Calculated properties

According to PBE, InGa2AlSe6 in Cm has a ΔH_f of -0.54 eV per atom.

At the PET-OMat-S (machine-learned potential) level, monoclinic HfZr₃N₄ in C2/m shows a ΔH_f of -1.82 eV per atom.

At the PBE level, thortveitite-type Mg₂As₂O₇ in C2/m shows an a-axis length of 6.614 angstrom, a lattice parameter b of 8.675 angstrom, a cell parameter along the c axis of 4.842 angstrom, a ρ_calc of 3.813 g/cm³, a mean distance to the closest neighbouring atom of 1.777 angstrom and an interaxial angle β in the conventional cell of 103.3 °. Experimentally, Mg2As2O7 (C2/m) has a = 6.567, b = 8.524, c = 4.739 Å (X-ray diffraction, on the paper's own axes) and a density of 4.004 g/cm³ (thortveitite type, X-ray density).

According to PET-OMat-S (machine-learned potential), monoclinic Si₅GeN₈ in Pm has a ΔH_f of -0.97 eV per atom.

According to PW91, L12 Pd₃Au in Pm3̄m (biaxially strained by +2% in the (110) plane, cell otherwise fixed) (remark: doubtful) has a Fermi velocity averaged over the Fermi surface of 2.397 10⁵ m/s.

At the PBEsol level, trigonal TaSi₅C₆ in P3m1 shows a V/N of 11.0 A^3/atom.

According to LDA, Ti2Si3C5 in P3m1 (+0.8% uniaxial strain along [1-100]) has an electron effective mass m* of 0.83 m_e.

At the PBEsol level, cubic Hf₃SnO₈ in P4̄3m (remark: doubtful: it includes the strain energy of another functional's geometry) shows a total energy with respect to the Amm2-ordered phase of -15.07 meV per atom.

At the r2SCAN level, tetragonal WNb₃ in P4/mmm (-0.8% equibiaxial strain in (100)) shows a near-Fermi-level density of states (DOS, window half-width ≈ 0.2 eV) of 1.081 states/eV per atom, an energy relative to the unstrained structure of 1.173 meV per atom and an avg. in-plane stress (+ = tension) of -1.345 GPa.

According to LDA, trigonal SnNb₂S₆ in P3̄m1 (same cell size and shape as SnPt₂S₆) has a near-Fermi-level density of states (DOS, window half-width ≈ 0.2 eV) of 0.598 states/eV per atom.

At the PBE level, fcc Ir in Fm-3m shows a near-Fermi-level density of states (DOS, window half-width ≈ 0.2 eV) of 0.936 states/eV per atom, a Fermi velocity averaged over the Fermi surface of 7.765 10⁵ m/s, a modulus of rigidity (Hill average) of 222.2 GPa, a Young's modulus E in the Hill approximation of 550.3 GPa, a c11 of 591.5 GPa and a c12 of 230.3 GPa. Measurements on it find a shear modulus of 209.7 GPa, a Young's modulus of 527 GPa (dynamic), a C11 of 600 GPa (fcc, 298 K, adiabatic) and a C12 of 242 GPa (single crystal, 300 K).

At the rev-vdW-DF2 level, PbSiCSn in P3m1 (at 1.5 GPa) shows an a-axis length of 3.332 angstrom, a cell parameter along the c axis of 26.12 angstrom, a ρ_calc of 7.259 g/cm³, a mean distance to the closest neighbouring atom of 2.325 angstrom, a smallest first-neighbour distance of tin of 2.128 angstrom and a maximum first-shell Sn–neighbour separation r_max of 3.596 angstrom.

According to PBEsol, orthorhombic W₃MoRu₂ in Amm2 (under 8 GPa pressure) has a V/N of 14.6 A^3/atom.

At the MACE-MPA-0 (machine-learned potential) level, hexagonal WTiS₂Se₂ in P6̄m2 (remark: doubtful: it includes the strain energy of another functional's geometry) shows a ΔH_f of -0.82 eV per atom.

According to PET-OMAD-S+D3(BJ) (machine-learned potential), MgTe in Fm-3m (+1% uniaxial strain along [111]) has an energy relative to the unstrained structure of 0.502 meV per atom and a uniaxial stress σ (positive in tension) of 0.667 GPa.

According to RPBE, Mg3ZnO4 in P4/mmm has a modulus of rigidity (Hill average) of 108.5 GPa, a Young's modulus E in the Hill approximation of 261.6 GPa and an energy per atom referenced to the Cmmm structure of 2.77 meV per atom.